Simulation summary

[r²SCAN] antiferrodistortive STO, +1% uniaxial strain along [001]: energy relative to the unstrained cell = 0.976 meV/atom, uniaxial stress, positive in tension = 2.629 GPa
[r²SCAN] tantalum carbide (TaC) (P-6m2), on the lattice of TaN: density of states within about 0.2 eV of the Fermi level = 0.699 states/eV per atom, mean Fermi velocity = 4.272 10⁵ m/s
[PBEsol] Co3O6Pd2Pt (C2/m), -0.75% biaxial strain in the (010) plane: volume = 10.0 Å³/atom
[PBE] NbTi (Cmmm): lattice constant a = 3.262 Å, lattice constant b = 4.630 Å, lattice constant c = 4.641 Å, density = 6.669 g/cm³, mean distance to the nearest neighbour = 2.832 Å, shortest distance from Ti to its first shell of neighbours = 2.832 Å
[PBEsol] CoCuNi (P3m1), on the lattice of CoPdNi: net moment = 0.76 μB/atom
[PET-OMat-S (machine-learned potential)] Ga2InN3 (P3m1): bulk modulus = 144 GPa
[HSE03] rhombohedral germanium telluride, -1.6% biaxial strain in the (11-20) plane: theoretical band gap = 0.29 eV; vs measured: unstrained GeTe (distorted rock salt, R3m): band gap = 0.6 eV
[PET-OMat-S+D3(BJ) (machine-learned potential)] KLaO6Sn2 (P4/mmm), +1% biaxial strain in the (110) plane: energy relative to the unstrained cell = 2.423 meV/atom, mean in-plane stress, positive in tension = 2.804 GPa
[PBEsol] AlO4Ru2 (Fd-3m), on the lattice of Fe2AlO4: largest spin moment on one atom = 0.381 μB
[PBE] Cl2OSr2 (Cmmm), on the lattice of Sr2OBr2: hole mass (harmonic mean over directions) = 2.390 m_e
[LDA] rocksalt vanadium carbide: volume = 8.5 Å³/atom; vs measured: volume = 9.14 Å³/atom (diffraction)
[WC] alpha-cristobalite silica (P41212): volume = 13.0 Å³/atom; vs measured: volume = 14.36 Å³/atom (301 K, diffraction)
[r²SCAN] Al2AsGaSb2 (P3m1): theoretical smallest direct gap = 0.660 eV
[TPSS] AlKO6Zr2 (Fm-3m) (remark: doubtful: it includes the strain energy of another functional's geometry): energy relative to the Amm2 structure = 600.0 meV/atom
[LDA] Pd2SSeTe2 (P3m1), P3m1 order with 50% unlike pairs: theoretical band gap = 0.00 eV
[PBEsol] Co2FePt (P2/m): volume = 12.1 Å³/atom
[LAK] CdCs2O6SSe (R3m): volume = 18.5 Å³/atom
[LAK] In2GaAl2Sb5 (Imm2) (remark: doubtful: it includes the strain energy of another functional's geometry): energy of formation = -0.28 eV/atom
[PBE] cubic hafnia (Fm-3m) (remark: doubtful: it includes the strain energy of another functional's geometry): energy relative to the Pca21 structure = 64.53 meV/atom
[PET-OMat-S+D3(BJ) (machine-learned potential)] Mg5S3SeTe (Imm2): volume = 24.8 Å³/atom
[HSE03] AlAs3In2 (P3m1), -1% uniaxial strain along [1-100]: theoretical smallest direct gap = 0.863 eV
[PBE] VZn3 (Pm-3m): volume = 14.0 Å³/atom; vs measured: volume = 14.24 Å³/atom (diffraction)
[LDA] magnesium tin nitride (MgSnN2) (R3m): energy of formation = -0.47 eV/atom
[PBEsol] Ba4P2FCl (C2/m), +1% biaxial strain in the (010) plane: energy relative to the unstrained cell = 0.900 meV/atom, mean in-plane stress, positive in tension = 0.503 GPa
[PBE] monoclinic aluminum niobate, -0.5% uniaxial strain along [100] (remark: doubtful): mean electron mass = 1.38 m_e
[PBE] MoSSe, nanosheet, +2.4% uniaxial strain along a shortest lattice vector (remark: without LO-TO splitting): top optical phonon = 425 cm-1
[PBEsol] iron palladium (FePd) (P-6m2) (remark: without LO-TO splitting): top optical phonon = 239 cm-1
[MACE-MPA-0 (machine-learned potential)] AgMgBO3 (P63/mmc) (remark: without LO-TO splitting): top optical phonon = 1143 cm-1
[PBEsol] SnTe, sheet, +1.5% uniaxial strain in its plane, at right angles to a shortest lattice vector (remark: doubtful: the k-points may have missed a band edge, or a crossing of bands): electron affinity = 3.52 eV
[GW (G0W0@PBE)] InAlN2 (P3m1), -0.75% biaxial strain in the (0001) plane: theoretical smallest direct gap = 2.003 eV; vs measured: Al0.5In0.5N (alloy, wurtzite, P63mc): optical gap = 2.56 eV (film, sputtered on sapphire, degenerate n-type 10^20-10^21 cm-3, Burstein-Moss shifted)
[PET-OMat-S (machine-learned potential)] CoSi2Zr (P4/mmm): volume = 14.3 Å³/atom
[PBEsol] GeSi7 (Amm2), +1% uniaxial strain along [001], other dimensions held: lowest optical phonon at the zone centre (negative if imaginary) = 84.04 cm⁻¹